crystal, experimental value, method, volume [Å³/atom]
GdAlO3 perovskite, "volume 10.38 Å³/atom (295 K, diffraction)", r2SCAN, 10.3
fluorite ZrO2, volume 10.99 Å³/atom (diffraction), rVV10, 11.3